First-principles data

Ta<sub>5</sub>Ru<sub>6</sub>Pt (Immm, No. 71); PBEsol; compression modulus: 279 GPa
MgCd3SeTe3 (R3m), neutral Cd interstitial, 32-atom cell; DD-r²SCANH (remark: doubtful); computed maximum gap around the Fermi energy: 0.581 eV
MgSc4In3 (Pmma), Zr substituting for Sc (site 2 of 2), 1 in 16; HSE06; density of states within about 0.4 eV of the Fermi energy: 0.527 states/eV per atom
Ti<sub>2</sub>CoPd (P4/mmm, No. 123); r2SCAN; ΔH<sub>f</sub>: -0.45 eV atom⁻¹
Ru<sub>4</sub>NiAl<sub>5</sub> (P4/mmm, No. 123), (110)-oriented surface, 8.4 Å thick film; BEEF-vdW; workfunction: 4.99 eV
ScPd<sub>2</sub>Ga (P6<sub>3</sub>/mmc, No. 194), (11-20)-oriented surface, 10.6 Å thick film; r²SCAN+D3(BJ); γ<sub>surf</sub>: 1.79 J/m2
Fe<sub>2</sub>Ni<sub>5</sub> (R-3m, No. 166), (11-20)-oriented surface, 6.1 Å thick film; PBEsol; γ<sub>surf</sub>: 2.68 J/m2
SrMgAlSn<sub>2</sub> (I-4m2, No. 119), Bi atom occupying a Sn lattice site, 1 of 10 replaced; r²SCAN+SOC; density of states within about 0.4 eV of the Fermi energy: 0.307 states/eV per atom
MgPdAu<sub>6</sub> (Fmmm, No. 69); EAM (force field) (remark: without LO-TO splitting); highest-frequency Γ mode without LO–TO splitting: 318 cm⁻¹
HgB4O7 (Pmn21), Al substituting for Hg, 1 in 4; MACE-MPA-0 (machine-learned potential); substitutional energy: -3.96 eV
ordered Hf<sub>0.8</sub>Zr<sub>0.2</sub>S<sub>0.8</sub>Se<sub>1.2</sub>, Sb atom occupying a Se lattice site (site 4 of 6) in a sheet, with 8.33% antimony; PBEsol (remark: doubtful); total spin magnetic moment of the cell: 0.298 μB; largest on-site spin moment: 0.057 μB
Ni<sub>4</sub>ZnAl<sub>3</sub> (P4/mmm, No. 123); r2SCAN; V/N: 11.7 A^3/atom
CsScS2 (R3m), N substituting for S (site 2 of 2), 1 in 14; MACE-MPA-0 (machine-learned potential); substitutional energy: 2.43 eV
ZrS<sub>3</sub> (zirconium trisulfide) (P2<sub>1</sub>/m, No. 11), 2D sheet, 1 ML; HSE06@PBE; ionisation energy: 6.50 eV
ordered Sr<sub>2</sub>Mg<sub>0.5</sub>Zn<sub>0.5</sub>As<sub>2</sub> (Cm, No. 8); MACE-MPA-0+D3(BJ) (machine-learned potential); ΔH<sub>f</sub>: -1.02 eV atom⁻¹
Pt<sub>4</sub>ZnIn<sub>2</sub>Ga (Fmm2, No. 42); r2SCAN; mass density: 14.80 g/cm³; average distance from each atom to its closest neighbor: 2.782 angstrom; mean bond length at the Zn site for 12-fold coordination: 2.843 angstrom; mean bond length at the In site for 12-fold coordination: 2.835 angstrom
B2 CoFe (Pm-3m), Cd substituting for Fe, 1 in 16; r²SCAN+rVV10; density of states within about 0.4 eV of the Fermi energy: 0.322 states/eV per atom; electron spin polarization in an energy window around E<sub>F</sub>: -16.27 %; total spin magnetic moment of the cell: 72.87 μB; largest on-site spin moment: 3.090 μB
Pt<sub>8</sub>In (I4/mmm, No. 139), (100)-oriented surface, 12.6 Å thick film; r2SCAN; density of states within about 0.2 eV of the Fermi energy: 1.131 states/eV per atom
Sc2In3 (P4/m), (100) surface, 3.5 Å film; r2SCAN; γ<sub>surf</sub>: 1.11 J/m2
monoclinic GeO2 (P21/c); HISS; computed min. direct gap: 5.372 eV; vs measured: GeO2 (rutile, P42/mnm): band gap = 4.68 eV (10 K, optical absorption)
Cs<sub>2</sub>BaCd<sub>2</sub>Se<sub>4</sub> (C2/m, No. 12), (010)-oriented surface, 8.9 Å thick film; HISS+SOC; electron affinity: 2.48 eV
DyNi2Ge2 (I4/mmm); PBEsol+SOC; density of states within about 0.2 eV of the Fermi energy: 1.798 states/eV per atom; largest on-site spin moment: 4.569 μB; max. abs. orbital moment on a single atom: 2.677 μB
Sr2CaIn2As4 (C2/m); r2SCAN; ΔH<sub>f</sub>: -0.99 eV atom⁻¹
HgSnSe (P3m1, No. 156), Ge atom occupying a Sn lattice site, 1 of 9 replaced; HSE06; computed energy gap between occupied and unoccupied states: 0.000 eV